zinc-blende CuCl (F-43m): calculated and measured properties

Band gap: calculated: r²SCAN0 3.35 eV; TASK, on the r²SCAN structure 1.93 eV; r²SCAN0, on the r²SCAN structure 3.38 eV; PBE+U 1.70 eV; GW (G0W0 from PBEsol) 1.40 eV; LC-ωPBE, on the r²SCAN structure 7.57 eV; GGA-PBEsol 0.55 eV; WC 0.47 eV; GW (G0W0 from PBE) 1.28 eV; optB86b-vdW 0.58 eV; GGA-PBE 0.51 eV; PBEsol+U 1.44 eV; HSE 2.40 eV; LDA 0.53 eV | expt.: 3.4 eV; 3.42 eV (single crystal, direct); 3.4 eV (zincblende); 3.35 eV (298 K, direct)
LO phonon: calculated: revPBE 161 cm⁻¹; PBE+D3 196 cm⁻¹; BLYP 159 cm⁻¹; B3LYP 184 cm⁻¹; r²SCANh 200 cm⁻¹; LDA 217 cm⁻¹; HSE06+D3 215 cm⁻¹; GGA-PBE 175 cm⁻¹; r²SCAN 194 cm⁻¹; revPBE+D3 203 cm⁻¹; HSE 196 cm⁻¹; GGA-PBEsol 200 cm⁻¹; r²SCAN+D3 202 cm⁻¹; PBE0 197 cm⁻¹ | expt.: 207 cm⁻¹ (zincblende); 217 cm⁻¹ (single crystal)
Static dielectric constant: calculated: HSE 6.57; r²SCAN 6.95; PBE0 6.51; GGA-PBEsol 7.89; RPBE 12.2; r²SCANh 6.29; B3LYP 7.88; revPBE 11; HSEsol 5.94; GGA-PBE 9.31; LDA 7.35; r²SCAN+D3 6.6; BLYP 12.6; PBE+D3 7.76 | expt.: 10 (293 K, at 3 MHz); 8.3 (zincblende, constant strain); 7.9 (300 K); 9.8